Calculated properties

orthorhombic LaRhGe₂ (Cmcm, orthorhombic) by DFT (r2SCAN) -> calculated energy gap 0.00 eV
monoclinic Mg₃Zn₅Pt₄O₁₆ (Cm, monoclinic) by hybrid DFT (HSE06) -> calculated energy gap 2.72 eV
triclinic Cs₃Ta₂As₄O₁₂Cl (P1̄, triclinic) by DFT (r2SCAN) -> calculated energy gap 3.63 eV
zircon-type ScVO4 (I41/amd) by hybrid DFT (HSE06) -> calculated energy gap 4.25 eV; vs observed: optical gap 3.49 eV (77 K, lowest band of the luminescence excitation spectrum)
orthorhombic B₂AsP (Pna2₁, orthorhombic) by HSE06 with spin-orbit coupling -> calculated energy gap 1.78 eV
tetragonal PbHg₆Al₈Te₂₀ (I4̄, tetragonal) by hybrid DFT (HSE06) -> calculated energy gap 0.80 eV
BaTm2Te4 (Pnma) by hybrid DFT (HSE06) (remark: 4f levels left out) -> calculated energy gap 1.34 eV
Rb3K3Sn2O3I4 (P-3m1) by r2SCAN+rVV10 -> calculated energy gap 2.83 eV
hexagonal rubidium tetratitanate (P6₃/m, hexagonal) by DFT (r2SCAN) -> calculated energy gap 3.65 eV
hexagonal Hf₂In₂N (P6₃/mmc, hexagonal) by DFT (r2SCAN) -> calculated energy gap 0.00 eV
TiZn16Sn7Si8P32 (P-4) by r2SCANh -> calculated energy gap 1.66 eV
monoclinic AcB₃O₆ (C2/c, monoclinic) by hybrid DFT (HSE06) -> calculated energy gap 7.22 eV
ilmenite sodium bismuthate (R3̄, rhombohedral) by r2SCANh -> calculated energy gap 2.57 eV; vs observed: band gap 2.53 eV
tetragonal gadolinium chromate(V) (I4₁/amd, tetragonal) by DFT (r2SCAN) -> calculated energy gap 0.00 eV
triclinic AgCr₂F₇ (P1̄, triclinic) by hybrid DFT (HSE06) -> calculated energy gap 2.96 eV
monoclinic CaHg₂O₂ (C2/m, monoclinic) by hybrid DFT (HSE06) -> calculated energy gap 2.53 eV
rhombohedral Ca₃Ag₂ (R3̄, rhombohedral) by BEEF-vdW -> calculated energy gap 0.00 eV
orthorhombic NaMnAlO₄ (Pmmn, orthorhombic) by DFT (r2SCAN) -> calculated energy gap 2.78 eV
orthorhombic KNaSnS₃ (Pnma, orthorhombic) by hybrid DFT (HSE06) -> calculated energy gap 2.04 eV
KTaO2 (P63/mmc) by hybrid DFT (HSE06) -> calculated energy gap 1.94 eV
rhombohedral WSi₂N₄ (R3m, rhombohedral) by DD-r2SCANH with spin-orbit coupling -> calculated energy gap 2.85 eV
tetragonal ScHf₂TaCo₄Sb₄ (P4̄2m, tetragonal) by hybrid DFT (HSE06) -> calculated energy gap 1.47 eV
tetragonal Li₂CdSnTe₄ (I4̄2m, tetragonal) by DD-r2SCANH with spin-orbit coupling -> calculated energy gap 1.62 eV
triclinic Zn₉O₈(OH)F (P1, triclinic) by HSE06+D3 -> calculated energy gap 2.52 eV
monoclinic PbSnP₄N₈ (Pc, monoclinic) by hybrid DFT (HSE06) -> calculated energy gap 3.75 eV
monoclinic KLiMnAs₂O₆ (P2₁, monoclinic) by r2SCAN+U -> calculated energy gap 3.61 eV
hexagonal GaTe (P63/mmc) by hybrid DFT (HSE06) -> calculated energy gap 0.89 eV; vs observed: GaTe (P63/mmc): smallest direct gap 1.45 eV (film, optical transmission)
orthorhombic AlPoI (Pmn2₁, orthorhombic) by hybrid DFT (HSE06) -> calculated energy gap 2.76 eV
tetragonal Nb₂ReAu (P4/nmm, tetragonal) by DFT (r2SCAN) -> calculated energy gap 0.00 eV
orthorhombic CaSnTe₂ (Cmcm, orthorhombic) by hybrid DFT (HSE06) -> calculated energy gap 0.59 eV
monoclinic BaPbCo₂Fe₂F₁₂ (Cc, monoclinic) by hybrid DFT (HSE06) -> calculated energy gap 3.45 eV
LiAg3Ge2O6 (P63/mcm) by hybrid DFT (HSE06) -> calculated energy gap 2.05 eV